DFT results

formula, space group, case, method, theoretical band gap [eV], measured
FePd2Ni4, C2/m, -, r2SCAN meta-GGA, 0.0, -
Ti2HfCN2(110), I4/mmm, slab thickness = 8.8 Å, RPBE, 0.0, -
Ga2AlInO6, R3, -, HSE06+D3(BJ), 4.1, -
CsRbCl2, P-3m1, "(10-10) surface, 12.0 Å film", DFT (PBEsol), 4.5, -
LaBiO2I2, P4mm, "two-dimensional (2D) nanosheet, 2 monolayers", HSE06@PBE, 2.0, -
In3Al2P3As2(010), Cm, slab thickness = 4.1 Å, HSE06@PBE, 2.5, -
Al3InSbAs3, R3m, -, HSE06+D3(BJ), 1.2, -
RuFe2(001), Fmmm, slab thickness = 18.7 Å, DFT (PBE), 0.0, -
SnPtSe4, C2/m, "two-dimensional (2D) nanosheet, 1-layer-thick film", PBE+D3(BJ), 0.8, -
Al2PAs(11-20), R3m, slab thickness = 9.9 Å, PBE+D3, 0.9, -
PtSn4, Ccce, -, WC, 0.0, "band gap = 0 eV (orthorhombic PtSn4 type, metallic, no gap)"
TiSiO4, Cmmm, -, DFT (PBE), 1.1, -